Simulation summary

| Crystal | Symmetry | Method | Remark | Result | expt. |
|---|---|---|---|---|---|
| LaIrPbH2 | P63/mmc | r2SCAN | - | mean atomic volume 16.4 Å³/atom | - |
| LiBeBO3 | Cc | r2SCAN | - | mean atomic volume 7.9 Å³/atom | LiBeBO3 (P-1): volume = 8.54 Å³/atom (293 K, diffraction) |
| monoclinic Br6K2Re | P2_1/c | r2SCAN+rVV10 | - | ΔE_f -1.18 eV/atom | Br6K2Re (Fm-3m): formation enthalpy = -1036 kJ/mol (single crystal, 298 K) |
| wolframite-type O4ScTa | - | r2SCAN | - | mean atomic volume 11.6 Å³/atom | - |
| InNaS2 | R-3m | r2SCAN | - | density 4.00 g cm⁻³; energy above the convex hull of competing phases -72 meV atom⁻¹; cohesive energy per atom 3.45 eV/atom | - |
| Bi4Ho4Ni3 | P-43m | PBE | 4f moments left out | net magnetization 0.00 μ_B/atom | - |
| BaCdSe4Si | Ama2 | r2SCAN+rVV10 | - | ΔE_f -1.19 eV/atom | - |
| KCaI3 | Cmcm | r2SCAN+rVV10 | - | density 3.88 g cm⁻³; energy above the convex hull of competing phases -10 meV atom⁻¹; cohesive energy per atom 3.30 eV/atom | density = 3.81 g/cm³ |
| Li2ZnSiSe4 | Pna21 | HSEsol | - | mean atomic volume 22.2 Å³/atom | - |
| Ag2BaS2 | P-3m1 | AFQMC on cohesion (with the RPA's size correction) | - | AFQMC atomization energy per atom 3.73 eV/atom; correlation fraction of the cohesive energy (E_coh^corr/E_coh) 41 % | - |
| AgCoF8 | C2/m | r2SCAN+U | - | ΔE_f -1.29 eV/atom | - |
| ordered SmMg1.5Cd0.5 | R-3m | the Hubbard-I limit (on PBEsol, with multiplets scaled to measurement) | - | unoccupied 4f state energy measured from the Fermi energy 0.42 eV; lanthanide valence in the Hubbard-I approximation 3 | - |
| Cs2Mn3S4 | Ibam | r2SCAN | - | largest local moment 4.13 μB; μ_0M 0.00 T; energy gain of the FM state over the most stable alternative spin configuration -273 meV per magnetic atom | - |
| Ta6OsC3 | P63/mmc | PBE | - | mean atomic volume 14.0 Å³/atom | - |
| ordered Hf0.5Ti2.5Sb | P-4m2 | PBE | - | ΔE_f -0.34 eV/atom | - |
| BaIr2Si2 | P21/c | r2SCAN+rVV10 | - | ΔE_f -0.94 eV/atom | - |
| AgBiP2S6 | P-1 | r2SCAN+rVV10 | - | mean atomic volume 21.9 Å³/atom | volume = 21.67 Å³/atom (293 K, diffraction) |
| Na4O4Ti | P-1 | PBE | - | computed minimum direct band gap 3.38 eV | - |
| Mn3Co6Ge2Te | Immm | r2SCAN | - | net magnetization 1.42 μ_B/atom | - |
| Mn3O6Ti | P1 | r2SCAN+U | - | ΔE_f -2.34 eV/atom | - |
| RhIrPt | I4mm | r2SCAN | - | ΔE_f -0.03 eV/atom | - |
| F13Tl5Zn2 | Cmmm | r2SCAN | - | ΔE_f -2.17 eV/atom | - |
| B2CoGdIr2 | P6/mmm | r2SCAN | - | shear modulus μ 134 GPa; elastic modulus 339 GPa | - |
| NaNiSe | P4/nmm | r2SCAN+rVV10 | - | density 5.10 g cm⁻³; energy above the convex hull of competing phases 148 meV atom⁻¹; cohesive energy per atom 3.52 eV/atom; density of states at the Fermi level 0.22 per eV per atom | - |
| PtSnTh | P6_3mc | r2SCAN | - | mean atomic volume 24.5 Å³/atom | - |
| AgCu2TaSe4 | P-42m | r2SCAN+rVV10 | - | computed VBM–CBM gap 1.68 eV | - |
| I5Lu7Te8 | Cm | r2SCAN+D4 | - | ΔE_f -1.54 eV/atom | - |
| MgO6V2 | C2/m | PBE | - | computed minimum direct band gap 2.65 eV | - |
| RbScSe2 | P6_3/mmc | HSE06 | - | computed VBM–CBM gap 2.33 eV | - |
| Mn4Pt | C2/m | r2SCAN | - | net magnetization 0.00 μ_B/atom | - |
| Cs3NiO6 | P-1 | HSE06 | - | HSE06 band gap 2.12 eV | - |
| BiBr6Li | R-3 | r2SCAN+rVV10 | - | ΔE_f -0.66 eV/atom | - |